Simulation summary

With vdW-DF3-opt1, we obtain for Cs2KOBr (P4/mmm) a volume of 33.5 Å³ per atom. With BEEF-vdW, we obtain for ordered Ga0.25Al0.75 (C2/m) a volume of 16.8 Å³ per atom. Calculations on SnCa2Se2S2 (Pbam) with DFT (r2SCAN) yield a volume of 24.5 Å³ per atom. Calculations on Pt2AgGa (I4/mmm) with r²SCAN-L yield a volume of 15.7 Å³ per atom. Calculations on Mg2CaN2 (P-3m1) with WC yield a volume of 13.2 Å³ per atom. With DFT-PBEsol, we obtain for CdRbClBr2 (P21/m) a volume of 31.6 Å³ per atom. Calculations on La2Sb (P4/nmm) with hybrid DFT (HSE06) yield a volume of 33.3 Å³ per atom. When La2Sb (I4/mmm) is measured, the volume is 32.32 Å³/atom (diffraction). With DFT-PBEsol, we obtain for Mn (Fm-3m) a volume of 10.4 Å³ per atom. In the lab, Mn (I-43m) shows a volume of 12.20 Å³/atom (diffraction). With hybrid DFT (HSE06), we obtain for Sn3Pb5Se8 (R-3m) a volume of 28.6 Å³ per atom. With r²SCAN+rVV10, we obtain for Sn2TiTe6 (C2/m) a volume of 31.0 Å³ per atom. With BEEF-vdW, we obtain for ordered VI0.25Br1.75 (P3m1) (remark: not the ground state) a volume of 29.2 Å³ per atom. With MACE-MPA-0 (machine-learned potential), we obtain for InGaPSb (P2221) a volume of 28.0 Å³ per atom. With PET-MAD-S 1.6 (machine-learned potential), we obtain for arsenopyrite-type RhP2 (remark: doubtful: it relaxed to a cell whose proportions differ from the given one's by over 8%) a volume of 15.2 Å³ per atom. With DFT-PBEsol, we obtain for RuCuNiPt (Pmmm) a volume of 12.6 Å³ per atom. Calculations on MoLu2O6 (I-42m) with hybrid DFT (HSE06) yield a volume of 13.6 Å³ per atom. With DFT-PBEsol, we obtain for MgZr2Rh (P4mm) (at 3 GPa) a volume of 18.6 Å³ per atom.